Calculated properties

At the PET-OMat-S (machine-learned potential) level, ZrTi<sub>7</sub>N<sub>8</sub> (C2/m, #12) (-1% biaxial strain in the (001) plane) shows an energy relative to the unstrained cell of 2.954 meV/atom and a mean in-plane stress, positive in tension of -4.782 GPa.

At the WC level, a sheet of Cd2SSe shows a lowest optical phonon at the zone centre (negative if imaginary) of 53.95 cm⁻¹.

According to PET-MAD-S 1.6 (machine-learned potential), gamma-TiCu (at 8 GPa) has a volume of 13 Å³/atom. In experiments on TiCu (P4/nmm) at ambient pressure, the volume is 14.22 Å³/atom (diffraction).

At the PBEsol level, Ti<sub>2</sub>WSi<sub>2</sub>Ge<sub>4</sub> (C2, #5) shows a density of states within about 0.2 eV of the Fermi level of 0.302 states/eV per atom.

According to PBE+D3(BJ), SnPtS<sub>4</sub> (P3m1, #156) (+1.6% biaxial strain in the (0001) plane) has a lattice constant a of 3.668 Å, a lattice constant c of 10.73 Å, a density of 5.872 g/cm³, a mean distance to the nearest neighbour of 2.498 Å, a shortest distance from S to its first shell of neighbours of 2.414 Å and a longest distance from S to its first shell of neighbours of 2.584 Å.

At the HSE06@PBE level, Ga4Al2P3Sb3 (P-4m2) (+2.4% uniaxial strain along [110], other dimensions held) shows a calculated band gap of 0.7 eV.

According to PBEsol, a 2D sheet of GeTe has a lowest optical phonon at the zone centre (negative if imaginary) of 59.03 cm⁻¹.

At the SevenNet-l3i5 (machine-learned potential) level, W<sub>2</sub>Mo<sub>5</sub> (C2/m, #12) (-1.5% uniaxial strain along [001], other dimensions held) shows an energy relative to the unstrained cell of 4.151 meV/atom and a uniaxial stress, positive in tension of -5.597 GPa.

According to PBE, CuAu-ordered GaInSb<sub>2</sub> (P-4m2, #115) has a volume of 33 Å³/atom.

According to RPBE, fluorite-type PtSn<sub>2</sub> has a lowest optical phonon at the zone centre (negative if imaginary) of 117.2 cm⁻¹.

At the PET-OMAD-S (machine-learned potential) level, CoAl (P2<sub>1</sub>3, #198) (+1.2% shear strain between [110] and [001]) shows an energy relative to the unstrained cell of 0.344 meV/atom and a shear stress of 0.821 GPa.

According to PBE, MnP-type FeAs (Pnma) (-1.2% biaxial strain in the (010) plane) has a largest spin moment on one atom of 1.085 μB, an energy relative to the unstrained cell of 3.581 meV/atom and a mean in-plane stress, positive in tension of -3.250 GPa. Experiment gives unstrained FeAs (MnP type, Pnma) an ordered moment of 0.5 μB (for Fe, double-helical magnetic order).

According to PBEsol, MgO (F-43m) has a bulk modulus of 122 GPa. As measured, MgO (rock-salt, Fm-3m) has a bulk modulus of 167 GPa (extrapolated to the athermal limit).

At the r²SCAN level, Ti<sub>2</sub>Mo<sub>4</sub>Co<sub>7</sub> (R3m, #160) shows a density of states within about 0.4 eV of the Fermi level of 1.188 states/eV per atom.

According to HSE06@PBE, Ba<sub>2</sub>S<sub>3</sub> (I4<sub>1</sub>md, #109) (+4.5% uniaxial strain along [001], other dimensions held) has a calculated band gap of 2.6 eV.

According to PBE, ZnSiPSb (Pmm2, #25) has a density of 4.351 g/cm³, a mean distance to the nearest neighbour of 2.419 Å, a lattice constant a of 3.942 Å, a lattice constant b of 4.059 Å, a lattice constant c of 5.873 Å and a mean distance from the Si site to its 4 nearest neighbours of 2.470 Å.

According to HSE06@PBE, a sheet of MoSe2 has an ionization energy of 5.4 eV.

According to PBE+D3(BJ)+SOC, CsI (Fm-3m) (+1.5% biaxial strain in the (001) plane) has a calculated smallest direct gap of 3.648 eV. In the lab, unstrained CsI (B2 (CsCl-type), Pm-3m) shows a band gap of 6.3 eV.

At the PET-OMAD-S (machine-learned potential) level, body-centered cubic Mo shows a longitudinal speed of sound in a polycrystal of 6.060 km/s, a transverse speed of sound in a polycrystal of 2.981 km/s and an elastic Debye temperature of 401.1 K. In the lab, it shows a longitudinal speed of sound of 6.3 km/s, a transverse speed of sound of 3.4 km/s (293 K) and a Debye temperature of 380 K (approximate value).

According to PBE, HgInGaTe<sub>4</sub> (I-4, #82) (+0.75% biaxial strain in the (001) plane) (remark: without LO-TO splitting) has a top optical phonon of 192 cm-1.

At the r²SCAN level, bixbyite In<sub>2</sub>O<sub>3</sub> (remark: doubtful) shows a hole mass (harmonic mean over directions) of 8.548 m_e.

At the PBE level, SnGeSi<sub>4</sub>N<sub>8</sub> (Pm, #6) (-2% biaxial strain in the (001) plane) shows a mean electron mass of 0.46 m_e.

At the LDA level, Co3Cu (Cmmm) shows a net moment of 1.1 μB/atom.

At the PBE+D3(BJ) level, HfReS2Se2 (P3m1) shows a density of states within about 0.4 eV of the Fermi level of 0.438 states/eV per atom.